DFT results

When MgSrZnN2 (space group I4mm) is calculated with r2SCAN meta-GGA, the volume per atom is 16 Å3/atom.
We ran HSE06 hybrid DFT on CaGeTe2 (space group P4/mmm, #123) and found that its computed minimum vertical band gap is 1.074 eV.
When Y2B (space group R-3m) is calculated with PET-OMat-S (machine-learned potential), the lowest optical phonon frequency at Γ (imaginary shown as negative) is 120.5 1/cm.
We ran optB88-vdW on Au3Cu (space group Cmmm) and found that its volume per atom is 17 Å3/atom. Experiment gives Au3Cu (Pm-3m) a volume of 17.07 Å³/atom (diffraction).
We ran DFT (PBEsol) on Zn7S3Te4 (space group Imm2, #44) and found that its formation enthalpy is -0.5 eV/atom.
We ran r2SCAN meta-GGA on YTaN2O (space group Pmc2_1, #26) and found that its volume per atom is 13 Å3/atom.
We ran HSE06 hybrid DFT on PdNiAuIn (space group Pmmm, #47) ((001) biaxial strain, ε_∥ = -3%, ε_⊥ = 0) (remark: doubtful) and found that its average electron speed at the Fermi level is 7.205 10⁵ m/s.
We ran DFT (PBEsol) on TaNbCo6 (space group Fm-3m, #225) (biaxially strained by +1% in the (110) plane) and found that its mean density of states in a window of roughly ±0.2 eV centred on E_F is 1.009 states/eV per atom, its strain energy is 3.898 meV per atom and its average in-plane stress (tensile positive) is 5.260 GPa.
When MnAl2 (space group P4/mmm, #123) is calculated with HSE06 hybrid DFT (remark: doubtful), the volume per atom is 18 Å3/atom.
When BaMgAl (space group I4/mmm) (-2% uniaxial strain along [110]) is calculated with r2SCAN meta-GGA, the lowest optical phonon frequency at Γ (imaginary shown as negative) is 68.19 1/cm.
When Ca3Se2Te (space group P-3m1, #164) (under 2 GPa pressure) is calculated with PET-OMAD-S (machine-learned potential), the volume per atom is 26 Å3/atom.
When Al3BN4 (space group P-43m, #215) (biaxially strained by +1% in the (110) plane) is calculated with r2SCAN meta-GGA, the strain energy is 3.095 meV per atom and the average in-plane stress (tensile positive) is 5.313 GPa.
We ran r2SCAN meta-GGA on In3BP3As (space group Cm, #8) (remark: without LO-TO splitting) and found that its highest optical phonon frequency at Γ is 677 1/cm.
We ran DFT (PBEsol) on KNa2Au3P2 (space group R-3m, #166) (remark: doubtful: the gap is so narrow that the bands may be inverted) and found that its effective mass of electrons is 0.22 m₀.
We ran SevenNet-l3i5 (machine-learned potential) on Sc6O (space group P-31m, #162) (uniaxially strained by -4.5% along [0001]) and found that its lowest optical phonon frequency at Γ (imaginary shown as negative) is 141.0 1/cm.
We ran DFT (PBEsol) on NaGdSe2 (space group R-3m, #166) and found that its largest local spin magnetic moment μ_spin is 6.936 Bohr magnetons.
We ran DFT-LDA on HgPb3S3Se (space group R3m) (remark: doubtful: the cell is unstable against strain in DFT) and found that its elastic stiffness c11 is 72.54 GPa, its elastic stiffness c12 is 82.59 GPa, its elastic stiffness c13 is 54.12 GPa, its elastic stiffness c33 is 91.44 GPa and its elastic stiffness c44 is -14.97 GPa.
We ran r2SCAN+SOC on Y8Si5C (space group I-4, #82) (biaxially strained by +2.4% in the (001) plane) and found that its mean density of states in a window of roughly ±0.4 eV centred on E_F is 0.346 states/eV per atom, its strain energy is 14.05 meV per atom and its average in-plane stress (tensile positive) is 3.769 GPa.
We ran r2SCAN meta-GGA on SrTa2S5O (space group Cm) and found that its volume per atom is 22 Å3/atom.
When Ta2V3Cr (space group R-3m) is calculated with HSE12s, the mean density of states in a window of roughly ±0.2 eV centred on E_F is 0.452 states/eV per atom.
We ran r2SCAN meta-GGA on trigonal BaSi2 (space group P-3m1) (+2.4% uniaxial strain along [0001], other dimensions held) and found that its lowest optical phonon frequency at Γ (imaginary shown as negative) is 130.9 1/cm.
When Cu2SiO4 (space group I-42d, #122) ((001) biaxial strain, ε_∥ = +1.6%, ε_⊥ = 0) is calculated with MS-B86bl, the magnetic moment is 0.3 μB per atom.
When VRuCu2 (space group P4/mmm, #123) is calculated with HSE06 hybrid DFT, the elastic stiffness c13 is 139.6 GPa, the elastic stiffness c33 is 280.2 GPa, the elastic stiffness c44 is 109.1 GPa and the Poisson's ratio from the Hill-averaged bulk and shear moduli is 0.355.
When ZrTiTe4 (space group P2/m, #10) (+3.6% [010]/[100] shear strain) is calculated with HSEsol (remark: doubtful), the mean density of states in a window of roughly ±0.2 eV centred on E_F is 0.231 states/eV per atom.